Calculated properties

Nb2 O8 V1 W1 (Cmm2), (001)-plane biaxial strain: -4.5%, cell clamped out of plane / GGA-PBEsol (remark: doubtful) / elastic strain energy 95.32 meV/atom / mean in-plane stress σ_∥ (positive = tensile) -31.61 GPa
C6 Si5 Sn1 (P3m1), +2.4% equibiaxial strain in (0001) / GGA-PBE / cell length a 3.253 Å / lattice parameter c 15.59 Å / ρ 3.848 g/cm^3 / mean distance to the closest neighbouring atom 1.916 Å / distance from carbon to the closest atom in its first coordination shell 1.856 Å / largest C–ligand distance in the first coordination shell 2.081 Å
Cu2 Ni1 Ru1 (Cm), +2% equibiaxial strain in (100) / GGA-PBE / total magnetic moment per atom 0.18 μ_B/atom
MnCoPt2 (Pmmm), -3.6% uniaxial strain along [100] / GGA-PBEsol / density of states N(E) averaged over approximately E_F ± 0.4 eV 0.998 states/eV per atom / highest spin magnetic moment among all atomic sites 3.238 μ_B / elastic strain energy 21.23 meV/atom / tension-positive uniaxial stress -14.95 GPa
Al2 S1 Se1 (P-3m1), cell parameters taken from Ga2SeS / PBE+D3(BJ) / mean distance to the closest neighbouring atom 2.392 Å / ⟨d⟩ from the Al site to its 4 NNs 2.434 Å
Cr1 Cu1 S2 (R3m), +1% equibiaxial strain in (0001) / GGA-PBEsol / average volume per atom 15.9 A^3/atom; vs experiment: unstrained Cr1 Cu1 S2 (R3m): volume = 16.35 Å³/atom (300 K, diffraction)
As6 Gd1 Ir4 (C2/c) / PBE+U / average volume per atom 19.2 A^3/atom
Cu1 Li2 Sb1 (F-43m) / revPBE (remark: without LO-TO splitting) / highest Γ-point phonon frequency 343 1/cm
CoZnO3 (R-3), +0.5% uniaxial strain along [0001] / GGA-PBEsol / strain averaged over the two transverse directions -0.126 %
gamma-WO3, uniaxial strain ∥ [100]: -1% / GGA-PBE / tension-positive uniaxial stress -0.880 GPa
Co9 Nb1 Ta1 Ti1 (P4mm) / MACE-MPA-0 (machine-learned potential) / average volume per atom 12.0 A^3/atom
Ni2 Pd1 (Immm) / GGA-PBE / density of states N(E) averaged over approximately E_F ± 0.2 eV 1.573 states/eV per atom / average band velocity magnitude at E_F 2.525 10⁵ m/s / spin polarisation near the Fermi level -80.74 % / highest spin magnetic moment among all atomic sites 0.752 μ_B
Ag1 Ta1 W3 (Cm) / LDA (VWN) / density of states N(E) averaged over approximately E_F ± 0.2 eV 0.642 states/eV per atom
Nb2 Rh4 Ta1 Ti1 (Amm2) / GGA-PBE (remark: doubtful: it includes the strain energy of another functional's geometry) / formation energy -0.53 eV per atom
O4 Ru1 (C2/c) / r2SCAN meta-GGA / electron effective mass 2.37 m_e
rock-salt YN (Fm-3m) / MACE-MPA-0 (machine-learned potential) / longitudinal sound velocity v_l (polycrystalline) 7.444 km/s / polycrystalline shear wave velocity 4.581 km/s / Debye temperature (elastic) 612.3 K
Cr1 Ge1 Mn1 P1 (Cm) / MACE-MPA-0 (machine-learned potential) (remark: doubtful: it relaxed to a cell whose proportions differ from the given one's by over 8%) / incompressibility 73 GPa
C1 N3 Ru2 Ta2 (C2/m) / r2SCAN meta-GGA / density of states N(E) averaged over approximately E_F ± 0.2 eV 0.407 states/eV per atom
B2 N1 P1 (R3m), -0.8% equibiaxial strain in (0001) / PET-OMAD-S (machine-learned potential) / elastic strain energy 1.610 meV/atom / mean in-plane stress σ_∥ (positive = tensile) -3.789 GPa
Ge1 Ir1 Ni1 (Pmn2_1) / r2SCAN meta-GGA / average volume per atom 13.2 A^3/atom
Co1 Ni1 Pt1 (Imm2), -1% equibiaxial strain in (001) / GGA-PBE / cell length a 2.626 Å / b-axis lattice constant 3.594 Å / lattice parameter c 7.942 Å / ρ 13.85 g/cm^3 / mean distance to the closest neighbouring atom 2.555 Å / distance from platinum to the closest atom in its first coordination shell 2.588 Å
Cd1 S1 (P6_3mc), cell parameters taken from CdSe / SevenNet-0+D3(BJ) (machine-learned potential) / second-order elastic constant C44 15.48 GPa / Poisson's ratio (Voigt–Reuss–Hill average) 0.257 / longitudinal sound velocity v_l (polycrystalline) 3.567 km/s / polycrystalline shear wave velocity 2.040 km/s / Debye temperature (elastic) 220.2 K; vs experiment: unstrained Cd1 S1 (P63mc): Poisson's ratio = 0.38, transverse speed of sound = 1.8 km/s (300 K); unstrained Cd1 S1 (hexagonal, P63mc): C44 = 14.9 GPa (single crystal, constant electric field); unstrained Cd1 S1 (wurtzite, P63mc): longitudinal speed of sound = 4.24 km/s, Debye temperature = 219.32 K (from elastic constants)
Al2 Co1 Rh1 (P4/mmm) / GGA-PBEsol / density of states N(E) averaged over approximately E_F ± 0.2 eV 0.390 states/eV per atom / average band velocity magnitude at E_F 3.346 10⁵ m/s / spin polarisation near the Fermi level 15.53 % / highest spin magnetic moment among all atomic sites 0.171 μ_B
C6 Si1 Ta5 Ti2 (R3m), cell parameters taken from Ta5V2C6Si / r2SCAN meta-GGA / density of states N(E) averaged over approximately E_F ± 0.4 eV 0.381 states/eV per atom